With GGA-PBEsol, we obtain for barium tin zirconium oxide (BaSnZr₂O₆) [P4/mmm] a formation energy of -2.9 eV per atom. Calculations on lead zirconium titanium oxide (Pb₃ZrTi₂O₉) [P4mm] (+1.6% [001] uniaxial strain) with GGA-PBE yield an average Poisson strain of -0.321 %. With PET-OMat-S+D3(BJ) (machine-learned potential), we obtain for SnHfS₂Se₂ [P2/m] ((100) biaxial strain, ε = -1.5%) a wavenumber of the lowest-lying optical phonon at the Brillouin zone centre (negative if imaginary) of 38.41 1/cm. Calculations on Nb₂AsP [Imm2] ((001) biaxial strain, ε = -2.25%) with LAK yield a computed electronic band gap of 0.0 eV. With PBE+D3(BJ), we obtain for Sn₂SSe₃ [P3̄m1] (+1% [11̄00] uniaxial strain) an average Poisson strain of -0.319 %. With DFT-LDA, we obtain for 1T-platinum diselenide [P3̄m1] ((0001) biaxial strain, ε = -2%) a volume of 19 Å³ per atom. Measurements on unstrained PtSe2 (P-3m1) find a volume of 20.18 Å³/atom (diffraction). Calculations on Pt3IrSi4 [Cm] (-1% uniaxial strain along [001]) with GGA-PBEsol yield a computed electronic band gap of 0.0 eV. Calculations on boron nitride [P6̄m2] with DFT-LDA yield a wavenumber of the lowest-lying optical phonon at the Brillouin zone centre (negative if imaginary) of 55.35 1/cm.